First-principles data

SiGe (space group Pmm2, #25), arsenic-on-germanium substitution (site 3 of 4), 1-in-12 replacement
functional: LDA
unit cell dimension a: 3.903 Å
unit-cell parameter b: 11.72 Å
c lattice constant: 5.464 Å
average nearest-neighbor distance at the 4-coordinate dopant site: 2.447 Å
change in cell volume per atom: 0.179 %

Ru3Pt (space group Imm2), neutral Ru vacancy (next to 3 Pt and 9 Ru), 36-atom cell, Ru-rich
functional: MACE-MPA-0 (machine-learned potential)
defect formation energy: 1.9 eV

B2 NiMn
functional: PBE
net spin moment: 2.2 Bohr magnetons per atom

quartz (SiO<sub>2</sub>) (space group P3<sub>2</sub>21, #154), (0001) surface, 5.5 Å thin film
functional: HSE06@PBE
calculated minimum direct energy gap: 5.544 eV
observed: bulk SiO2 (P42/mnm): optical gap 8.75 eV (single crystal, 290 K, optical absorption threshold)

Hf<sub>2</sub>TaNbC<sub>4</sub> (space group P2/m, #10), neutral carbon-site vacancy (next to 3 Hf, 1 Nb and 2 Ta), 32-atom simulation cell
functional: PBE
density of states within about 0.4 eV of the Fermi energy: 0.288 states/eV per atom

β-SrSi2 (space group I41/amd), (100) surface, 8.8 Å film
functional: rev-vdW-DF2
work function φ: 3.4 eV

NbW2CN2 (space group P-6m2), (11-20) surface, 5.8 Å film
functional: PET-MAD-S 1.6 (machine-learned potential)
surface formation energy: 3.0 J/m²

Ga<sub>3</sub>AlP<sub>2</sub>Sb<sub>2</sub> (space group Cm, #8), tellurium-on-antimony substitution (next to 2 Al and 2 Ga), 1-in-8 replacement
functional: PBEsol+D3(BJ)
remark: doubtful: it includes the strain energy of another functional's geometry
substitutional energy: -0.1 eV

(100)-oriented NiCu<sub>5</sub> surface (space group C2/m, #12), 4.1 Å thin film
functional: PBEsol
remark: doubtful
work function φ: 4.9 eV

La1 Rb1 S2 (space group R-3m), neutral missing sulfur atom, 28-atom simulation cell
functional: PBE0
calculated largest spacing between adjacent energy levels near the Fermi level: 3.368 eV
net spin magnetisation per cell: 0.000 Bohr magnetons
largest single-site spin moment (m<sub>max</sub>): 0.001 Bohr magnetons
observed: La1 Rb1 S2 (R-3m): band gap 3.84 eV (doped, band edge in photoluminescence excitation)

InAlSbAs (space group P3m1), neutral In vacancy (next to 4 Sb), 36-atom cell, from the pure elements
functional: r2SCAN
remark: doubtful
defect formation energy: 1.6 eV

CrI<sub>3</sub>, 2D slab
functional: r2SCAN
calculated electronic band gap: 1.6 eV